Computed values

| crystal | symmetry | case | method | remark | result | measured |
|---|---|---|---|---|---|---|
| tetragonal Lu2SnO | P4/nmm | uniaxial strain ε = +3% along [110] | r²SCAN | - | D(E) averaged from about 0.2 eV below to about 0.2 eV above EF 0.118 states/eV per atom; energy relative to the unstrained structure 10.58 meV atom⁻¹; uniaxial stress (+ tensile, − compressive) 5.671 GPa | - |
| cubic Fe2CoGe | F-43m | (110) in-plane biaxial strain of +2% | GGA-PBEsol | - | volume 11.4 A^3/atom | - |
| tetragonal Ba2Fe2O5 | P4/mmm | up-up-down-down antiferromagnetic order | MS-PBEl | - | net spin moment 0.00 Bohr magnetons per atom | - |
| triclinic Li2Al2SeS3 | P1 | P1 configuration, 58% heteroatomic pairs | BLYP | - | harmonic average of the effective mass of holes over crystal directions 0.982 m_e | - |
| rhombohedral LuNi4Ga2Al | R-3m | (10-10) in-plane biaxial strain of -0.5% | HISS+SOC | - | D(E) averaged from about 0.2 eV below to about 0.2 eV above EF 0.341 states/eV per atom | - |
| orthorhombic Sn3Se2Te | Cmc21 | - | SCAN | doubtful: it includes the strain energy of another functional's geometry | E − E(P-3m1) 77.54 meV atom⁻¹ | - |
| triclinic C10H11NTe | P-1 | - | rVV10 | - | harmonic average of the effective mass of holes over crystal directions 2.860 m_e | - |
| trigonal MgZn5Te6 | P3m1 | - | r²SCAN | - | cell length a 4.348 Å; unit cell dimension c 21.57 Å; mass density 5.251 g/cm³; average nearest-neighbor distance 2.660 Å | - |
| fluorite-type SiO2 | Fm-3m | - | r2SCANh | - | calculated minimum direct band gap 3.486 eV | SiO2 (P42/mnm): optical gap 8.75 eV (single crystal, 290 K, optical absorption threshold) |
| 2H-YCuO2 | - | - | MVS | - | calculated energy gap 3.02 eV | YCuO2 (phase not stated): optical gap 3.5 eV |
| monoclinic FeBr2 | C2/m | - | r2SCAN+rVV10 | not the ground state | B0 25 GPa | FeBr2 (P-3m1): bulk modulus 21.7 GPa |
| tetragonal Ba4SbTe2I | I4/mmm | - | GGA-PBEsol | - | Debye temperature from elastic constants 167.4 K | - |
| hexagonal Xe | P63/mmc | - | rev-vdW-DF2 | - | harmonic average of the effective mass of holes over crystal directions 1.550 m_e | - |
| V2Cr2Al5 | Immm | - | GGA-PBEsol | - | net spin moment 0.20 Bohr magnetons per atom | - |
| triclinic Pb4Cu4TeSSe4 | P-1 | (100) in-plane biaxial strain of +2.4% | B3LYP | - | calculated energy gap 1.10 eV | - |
| monoclinic Pd4Cu3Sn2 | C2/m | (100) in-plane biaxial strain of -1% | GGA-PBEsol | - | volume 14.6 A^3/atom | - |
| tetragonal Nb5WSi4 | P4/mmm | - | GGA-PBEsol | - | formation energy -0.30 eV per atom | - |
| Mg6MnO8 | Fm-3m | - | r²SCAN | doubtful | harmonic average of the effective mass of holes over crystal directions 4.463 m_e | - |
| PbSrSc4O8 | P-31m | - | GGA-PBEsol | without LO-TO splitting | highest-frequency Γ mode without LO–TO splitting 823 1/cm | - |
| trigonal LaZrNbO6 | P-31c | - | r²SCAN | - | Hill shear modulus 55.79 GPa; VRH Young's modulus 147.8 GPa; elastic tensor component C11 273.9 GPa; elastic tensor component C12 141.0 GPa; elastic tensor component C13 93.45 GPa | - |
| SrAg6Si2 | P4/mmm | - | GGA-PBEsol | - | B0 96 GPa | - |
| monoclinic C2HgN2Se2 | P21/c | - | r²SCAN | doubtful: it includes the strain energy of another functional's geometry | formation energy 0.34 eV per atom | - |
| rhombohedral PdAu2Al4 | R-3m | - | HSE | - | D(E) averaged from about 0.2 eV below to about 0.2 eV above EF 0.306 states/eV per atom | - |
| monoclinic CoPtNi6Si8 | Pm | - | r²SCAN | - | D(E) averaged from about 0.4 eV below to about 0.4 eV above EF 0.257 states/eV per atom | - |